| formula | space group | system | method | calculated band gap [eV] | measured |
|---|---|---|---|---|---|
| RbK2TiCl6 | R-3 | - | LDA | 0.0 | - |
| Hf₂MoSi₂ | P4/mbm | - | HSE06 | 0.0 | - |
| AuAg₂Sn | I-4m2 | (100) surface, d_slab = 4.3 Å | MS-PBEl | 0.0 | - |
| PdCuZnAl | - | (110) thin film, roughly 11 angstroms thick | PBEsol | 0.0 | - |
| iridium monoboride | - | (11-20) thin film, thickness ≈ 14 Å, Ni substituted for the outermost Ir | HISS | 0.0 | - |
| ScZrZn2 | P4/mmm | (110) surface, 11.5 Å film | PBEsol | 0.0 | - |
| MoRuNi | - | (010) film, about 8 Å thick (on the ordered crystal's own axes), with Ir for the outermost Ni | HSE06 | 0.0 | - |
| scheelite-type scandium vanadate | - | (001) surface, d_slab = 7.9 Å | HISS | 4.8 | bulk ScVO4 (I41/amd): optical gap 3.49 eV (77 K, lowest band of the luminescence excitation spectrum) |
| YbZnSn | P6₃mc | - | PBEsol | 0.0 | band gap 0 eV (metallic, no gap) |
| Ag₇AuAlGeSb | Cm | - | HSE06 | 0.0 | - |
| Zr₂O | P4₂/mnm | (001) surface, d_slab = 9.8 Å | HSE06 | 0.0 | - |
| Mg2Pb3S3Se2 | R-3m | - | HSE06 | 1.0 | - |
| Cu₂ZnO₃ | Pmmn | (100) surface, d_slab = 3.9 Å | HSE06 | 1.0 | - |
| copper germanium telluride | - | (010) thin film, roughly 13 angstroms thick | BEEF-vdW | 0.0 | - |
| SbGaO2S | P4mm | - | r²SCAN0 | 2.7 | - |
| Ba₂CaMoO₆ | C2/m | (010) surface, d_slab = 5.9 Å | HSE06 | 3.8 | - |